First-principles data

r²SCAN run on tetragonal VLi2N2 in P42/nmc, No. 137, (203) face finished: electron work function = 2.42 eV
r²SCAN run on chrisstanleyite (Pd3Ag2Se4) finished: average volume per atom = 19.5 Å3/atom
r²SCAN run on tetragonal silica in I4/m, No. 87 finished: theoretical minimum vertical gap between the valence and conduction bands = 7.39 eV [experiment: SiO2 (P42/mnm): optical gap 8.75 eV (single crystal, 290 K, optical absorption threshold)]
r²SCAN+rVV10 run on monoclinic Mo6NiTe6 in C2/m, No. 12 finished: average volume per atom = 24.4 Å3/atom
r²SCAN run on orthorhombic MnReGe2 in Pmn21, No. 31 finished: density ρ = 10.37 g/cm3, energy relative to competing phases = 59 meV/atom, cohesive energy of the solid = 4.65 eV/atom, electronic density of states at the Fermi level N(EF) = 0.14 per eV per atom
r²SCAN run on BaBe(BF4)F3 in P21, (11-1) surface (remark: perhaps lowered by a distortion) finished: surface formation energy = 0.32 J/m^2
r²SCAN+rVV10 run on triclinic NbY2S5 in P-1, No. 2 finished: formation energy per atom = -1.90 eV/atom
r²SCAN run on hexagonal In3Cu2La3 in P-62m, No. 189 finished: net magnetic moment μ = 0.00 Bohr magnetons per atom
r²SCAN run on rhombohedral Ni3Ca6NaO12 in R32, No. 155 finished: formation energy per atom = -2.29 eV/atom
r²SCAN run on BaSb2Te4 in I-42d, (100) surface (remark: may be polar) finished: surface formation energy = 0.28 J/m^2
r²SCAN run on monoclinic Ba5CAs2 in C2, No. 5 finished: formation energy per atom = -0.84 eV/atom
r²SCAN run on triclinic NbHfSi2 in P1, No. 1 finished: density ρ = 8.23 g/cm3, energy relative to competing phases = 154 meV/atom, cohesive energy of the solid = 6.18 eV/atom, electronic density of states at the Fermi level N(EF) = 0.37 per eV per atom